Simulation summary

Formula; Space group; System; experiment; Theory; Average volume per atom [Å^3/atom]
Ba2Ni4In3Ga; P-4m2; -; -; PET-OMat-S (machine-learned potential); 22
Cs₃ScBr₆; #225; -; -; MACE-MPA-0+D3(BJ) (machine-learned potential); 43
Mg₃WPd₁₂; #123; -; -; SevenNet-l3i5 (machine-learned potential); 16
ordered PbNb₀.₅Ta₀.₅O₃; #123; at 4 gigapascals; -; DFT (r2SCAN); 13
Ti₃SbO₂; #164; -; -; r²SCAN+SOC; 13
ordered Zn₀.₈₇₅Mg₀.₁₂₅Se₀.₈₇₅Te₀.₁₂₅; #156; -; -; DFT (r2SCAN); 24
Pb₃SnSe₂Te₂; #99; -; -; DFT (PBEsol); 31
beta-mercury(II) sulfide; #216; +3.6% strain applied along the [110] axis; unstrained HgS (F-43m): volume = 25.05 Å³/atom (diffraction); DFT (r2SCAN); 26